Simulation summary

Crystal & Space group & Case & Method & Remark & Result & experiment \\
\hline
carbon dioxide & No. 180 & - & DFT (PBEsol) & - & cell volume per atom 8.1 A^3/atom & CO2 (Pa-3): volume 14.82 Å³/atom (150 K, diffraction) \\
CdMgO$_3$Zn & No. 156 & - & PBE+D3(BJ) & - & calculated band-gap energy 1.14 eV & - \\
Nb3SnS8 & P-4m2 & - & PET-OMat-S (machine-learned potential) & - & ΔH$_f$ -0.52 eV/atom & - \\
MoSe$_6$TaZr & - & two-dimensional crystal & WC & - & net magnetic moment μ 0.09 μB/atom & - \\
GeSi & No. 194 & - & DFT (PBEsol) & - & cell volume per atom 17.6 A^3/atom & - \\
cadmium oxide & - & two-dimensional crystal, -1.2% biaxial strain in its plane & SevenNet-l3i5 (machine-learned potential) & - & highest Γ-point phonon frequency of the simulation cell 474.2 cm^-1; elastic strain energy 2.589 meV per atom; average in-plane stress σ$_{2D}$ (+ tensile, − compressive) -0.716 N/m & - \\
Pb$_5$Se$_7$Sn$_3$Te & No. 6 & - & rev-vdW-DF2 & doubtful: the gap is so narrow that the bands may be inverted & harmonic average of the effective mass of holes over crystal directions 0.284 m0 & - \\
ilmenite (FeO$_3$Ti) & - & - & PBE+U & - & ΔH$_f$ -2.72 eV/atom & formation enthalpy -1232 kJ/mol, or -2.5538 eV/atom (ilmenite, 298 K) \\
SSeSn$_3$Te & No. 8 & - & PET-OMAD-S (machine-learned potential) & - & G$_H$ 17.07 GPa; VRH-averaged elastic modulus E 44.00 GPa; Poisson's ratio (Hill) 0.289; v$_L$ (polycrystal) 3.097 km/s; aggregate shear-wave velocity V$_S$ 1.688 km/s; Debye temperature from elastic constants 185.8 K & - \\
TaNbW2Se8 & Pm & - & DFT (PBE) & - & electronic density of states near the Fermi level (within about 0.4 eV) 0.595 states/eV per atom & - \\
Au & Im-3m & - & MACE-MPA-0 (machine-learned potential) & - & single-crystal elastic constant C11 132.8 GPa; single-crystal elastic constant C12 142.8 GPa; single-crystal elastic constant C44 52.00 GPa & - \\
vacancy-ordered double perovskite cesium hexaiodostannate & - & +2% uniaxial strain along [001] & r2SCAN meta-GGA & - & cell volume per atom 46.4 A^3/atom & unstrained Cs2SnI6 (Fm-3m): volume 43.67 Å³/atom (293 K, diffraction) \\